{"formula": "Ni5Ge3", "sg": "C2/c", "xc": "GGA-PBEsol", "volume [Å³/atom]": 12.0}
{"formula": "ordered Hf0.75Zr0.25O2", "sg": "I-42m", "xc": "r²SCAN", "static dielectric constant": 91.8}
{"formula": "CdIn3AsTe4", "sg": "P1", "xc": "HSEsol", "magnetic moment [μB/atom]": 0.00}
{"formula": "CuAlTe2", "sg": "I-42d", "xc": "r²SCAN with the gap of HSE06, with independent particles", "highest principal refractive index at 1550 nm": 2.86}
{"formula": "ordered CuIn0.5Ga0.5Te2", "sg": "I-4", "xc": "AMSET without the carriers' screening of phonons (r²SCAN's bands fitted to HSE06's, with spin-orbit coupling)", "mobility with 10¹⁹ holes per cm³ at 900 K by AMSET [cm²/(V s)]": 47}
{"formula": "Fe3Al8", "sg": "C2/c", "xc": "r²SCAN, from the optical spectrum", "plasma energy of the free electrons [eV]": 1.55}
{"formula": "ilmenite-type LiNbO3", "experiment": "LiNbO3 (trigonal, R3c): density 4.65 g/cm³", "xc": "r²SCAN", "density [g/cm³]": 4.41, "energy above competing phases [meV/atom]": 31, "cohesive energy [eV/atom]": 6.07}
{"formula": "Ag3AuTe2", "sg": "I4132", "case": "(321) surface", "xc": "r²SCAN+rVV10", "surface energy [J/m2]": 0.53}
{"formula": "Ag2MgSiTe4", "sg": "I-4", "case": "temperature: 300", "xc": "r²SCAN", "lattice thermal conductivity along c at 300 K by the Boltzmann equation in r2SCAN [W/(m K)]": 1.00}
{"formula": "ordered Sn0.75Ge0.25O2", "sg": "Immm", "xc": "HSE", "calculated band gap [eV]": 2.95}
{"formula": "Ge", "experiment": "refractive index 4 (diamond, 300 K)", "xc": "r²SCAN, of the electrons alone, at long wavelengths", "birefringence": 0.000, "refractive index": 4.185}
{"formula": "SnVO4", "sg": "Cmmm", "xc": "HSE", "calculated least direct gap [eV]": 2.90, "density [g/cm³]": 5.98, "energy above competing phases [meV/atom]": 34}
{"formula": "InGeTe3", "sg": "P-31m", "xc": "AMSET without the carriers' screening of phonons (r²SCAN's bands fitted to HSE06's, with spin-orbit coupling)", "Seebeck coefficient with 10¹⁹ electrons per cm³ at 900 K by AMSET [μV/K]": -431, "rate at which polar phonons scatter electrons in the pure crystal at 900 K [per ps]": 128.0, "share of polar phonons in the pure crystal's scattering of electrons at 900 K [%]": 90}
{"formula": "pyrite-type MgSe2", "case": "temperature: 300", "xc": "Boltzmann equation in PBEsol", "mean lattice thermal conductivity at 300 K by the Boltzmann equation in PBEsol [W/(m K)]": 5.61, "lattice thermal conductivity in its worst direction at 300 K by the Boltzmann equation in PBEsol [W/(m K)]": 5.61, "ratio of the best direction's lattice thermal conductivity to the worst's at 300 K by the Boltzmann equation in PBEsol": 1.00, "mean width of the phonons, as a share of their frequency, at 300 K by the Boltzmann equation in PBEsol [%]": 1.20, "share of the lattice thermal conductivity that is tunnelling between modes at 300 K by the Boltzmann equation in PBEsol [%]": 2.27}
{"formula": "HfCoBe", "sg": "Pnma", "xc": "r²SCAN, harmonic", "top of the phonon spectrum by r2SCAN [cm⁻¹]": 552, "lowest phonon among the waves that double the cell (negative if imaginary) by r2SCAN [cm⁻¹]": 55, "ratio of the lowest phonon gap's upper edge to its lower (1 if there is no gap) by r2SCAN": 1.77, "harmonic heat capacity per volume at 298 K by r2SCAN [MJ/(m³·K)]": 2.712}
{"formula": "Zn2MnPd2O8", "sg": "C2/m", "xc": "derived from displacements and Berry phases for the dielectric response (r²SCAN)", "lowest polar vibration [cm⁻¹]": 144}
{"formula": "BaLaAlO4", "sg": "P212121", "xc": "HSE", "remark": "without LO-TO splitting", "highest zone-center phonon [cm-1]": 795}
{"formula": "Al2CTe", "sg": "I-42d", "xc": "r²SCAN", "lattice thermal conductivity along a at 300 K by the Boltzmann equation in r2SCAN [W/(m K)]": 19.50, "lattice thermal conductivity along b at 300 K by the Boltzmann equation in r2SCAN [W/(m K)]": 19.50, "lattice thermal conductivity along c at 300 K by the Boltzmann equation in r2SCAN [W/(m K)]": 22.67, "free path beyond which half of the heat is carried at 300 K by the Boltzmann equation in r2SCAN [nm]": 188.2, "mean lattice thermal conductivity with one isotope of each element at 300 K by the Boltzmann equation in r2SCAN [W/(m K)]": 21.83, "share of the heat-carrying phonons' scattering that is by four-phonon collisions at 300 K by the Boltzmann equation in r2SCAN [%]": 3.4}
{"formula": "Zr2ZnIn3", "sg": "Cmmm", "xc": "linear response in r²SCAN", "electron-phonon coupling λ in r2SCAN, with any correction for spin-orbit coupling": 0.28}
{"formula": "Lu3SbO7", "sg": "Cmcm", "xc": "r²SCAN", "electronic permittivity by r2SCAN": 4.01}
{"formula": "CuGeAsS", "sg": "R3m", "xc": "r²SCAN+rVV10", "volume [Å³/atom]": 19.8}
{"formula": "Sr14Nb6O29", "sg": "P1", "case": "(011) surface", "xc": "r²SCAN", "surface energy [J/m2]": 0.86}
{"formula": "half-Heusler NbRuSb", "sg": "F-43m", "case": "(210) surface", "xc": "r²SCAN+rVV10", "surface energy [J/m2]": 2.43}
{"formula": "rorisite (CaClF)", "sg": "P4/nmm", "xc": "Kwant, on bands from HSE06 with spin-orbit coupling", "remark": "or less", "tunnelling current at a reverse bias of 0.3 V [log₁₀ of A/cm²]": -6}
{"formula": "K2GeSe4", "sg": "P21/c", "xc": "r²SCAN+rVV10", "formation energy [eV/atom]": -0.88}
{"formula": "Zn2SnGeP4", "sg": "I-4", "xc": "at 0 K, r²SCAN+rVV10", "largest clamped Pockels coefficient r [pm/V]": 2.80, "largest clamped n³r [pm/V]": 95.8, "clamped n³r over the permittivity along the field in the best direction [pm/V]": 7.69}
{"formula": "Sc2HCl2", "sg": "C2/m", "xc": "r²SCAN", "remark": "the magnetic order is undecided", "magnetic moment [μB/atom]": 0.14}
{"formula": "(001) Ti2GaSi3 surface", "sg": "Amm2", "xc": "r²SCAN", "surface energy [J/m2]": 1.87}
{"formula": "Tb2RuPt", "sg": "P4/mmm", "xc": "r²SCAN+rVV10", "volume [Å³/atom]": 20.1}
{"formula": "(11-20) LuNi5 surface", "sg": "P6/mmm", "xc": "r²SCAN", "surface energy [J/m2]": 2.21}
{"formula": "Ru8Os", "sg": "I4/mmm", "xc": "r²SCAN", "magnetic moment [μB/atom]": 0.00}
{"formula": "PdSeS", "sg": "P212121", "experiment": "PdSeS (alloy, Pbca): band gap 0.65 eV", "xc": "HSE", "calculated least direct gap [eV]": 1.55}